First-principles data

- TiTaSe₄ [P2/m]: r2SCAN+rVV10 unscreened Drude plasma frequency ħω_p 3.43 eV, minimum unscreened plasma energy over polarizations 1.07 eV, lowest plasmon energy 20.01 eV, localized surface plasmon resonance quality factor −ε1/ε2 at 633 nm 0.03, fraction of incident sunlight absorbed by an opaque specimen 59 %, daylight transmittance of a 10 nm film 65 %
- ZrPdZn [P6₃/mmc]: r2SCAN volume-normalized absorption cross section of a small nanosphere in water (400–700 nm) 14 μm²/μm³, volume-normalized absorption cross section of a small nanosphere in water (700–1350 nm) 5.2 μm²/μm³
- Sc₄SeS₄ [C2/m]: r2SCAN density of states at the Fermi energy 0.44 per eV per atom
- HfAlB4 [P6/mmm]: r2SCAN average Bader charge of Hf 1.57 e, average Bader charge of Al 2.36 e, average Bader charge of B -0.98 e
- Tl₂CeAcSe₄ [P2/m]: r2SCAN+rVV10 formation enthalpy -1.6 eV atom⁻¹
- EuMo6S8 [R-3]: r2SCAN formation enthalpy -1.1 eV atom⁻¹
- NaInO₂ [R3̄m]: r2SCAN + spin-orbit coupling valence-band spin-splitting energy 0.00 meV, valence-band linear Rashba/Dresselhaus spin-splitting coefficient 0.00 eV Å, spin splitting ΔCB 0.00 meV, conduction-band spin-splitting coefficient α 0.00 eV Å
- NaUBr₆ [C2/c]: r2SCAN+rVV10 separation of the two highest valence bands in the VBM spin channel 0.46 eV
- MgPd₃Ag [C2/c]: r2SCAN density of states at the Fermi energy 0.32 per eV per atom
- Pt₂Te [C2/m]: r2SCAN real part ε1 of the complex permittivity for 633 nm light -8.1, imaginary permittivity ε″ at 633 nm 21
- BaPdZnIn [R3m]: r2SCAN ρ × λ (worst axis) 62.4 ×10⁻¹⁶ Ω m²
- Zr₃Cu₃C [Fd3̄m]: r2SCAN average Bader charge of Zr 1.50 e, average Bader charge of Cu -0.75 e, average Bader charge of C -2.28 e
- Y₆RuTe₂ [P6̄2m]: r2SCAN+rVV10 n(Te 5p) per atom summed over filled states 4.4, occupied Te 5p band center relative to the Fermi level -4.40 eV
- GdDyS₂Br₂ [Pmm2]: r2SCAN+rVV10 formation enthalpy -2.3 eV atom⁻¹
- Li₃ScPu₂Te₆ [C2/m]: r2SCAN+rVV10 separation of the two highest valence bands in the VBM spin channel 0.22 eV
- CrCo₂Ni₉ [P4/mmm]: r2SCAN shortest Co–Ni bond length 2.46 Å, shortest Cr–Ni bond length 2.47 Å, shortest Ni–Ni bond length 2.47 Å
- FeGa₂(PO₄)₃ [C2]: HSE06 magnitude of the largest Fe magnetic moment within atomic spheres 3.90 Bohr magnetons, magnitude of the largest O magnetic moment within atomic spheres 0.11 Bohr magnetons
- YMnAl11 [C2/m]: r2SCAN elastic stiffness constant C44 49.5 GPa, elastic stiffness constant C55 48.5 GPa, elastic stiffness constant C66 46.5 GPa, elastic stiffness constant C15 2.8 GPa, elastic stiffness constant C25 -2.8 GPa, elastic stiffness constant C35 2.0 GPa
- marcasite-type OsP₂: HSE06 calculated electronic band gap 1.4 eV; vs lab value: band gap 1.13 eV (powder, 298 K, diffuse reflectance)
- Na2ThSnSe4 [P2/m]: r2SCAN+rVV10 VB1–VB2 splitting 1.25 eV
- ZrTaNi₆ [P6̄m2]: r2SCAN mean atomic volume 12 Å³ per atom
- RbNb(AsO₄)₂ [C2/m]: r2SCAN mean atomic volume 17 Å³ per atom
- BaMgPtGa₂ [Imm2]: r2SCAN 450 nm reflectance 49 %, 550 nm reflectance 63 %, 633 nm reflectance 65 %, 650 nm reflectance 65 %
- Y2Au3ZnAl4 [P-4m2]: r2SCAN ħω_p 5.35 eV, √⟨v_F²⟩ 7.45 ×10⁵ m/s, ρ0 × λ 13.3 ×10⁻¹⁶ Ω m², minimum unscreened plasma frequency 4.52 eV, maximum plasma frequency 5.72 eV, ρλ product along the best axis 11.9 ×10⁻¹⁶ Ω m²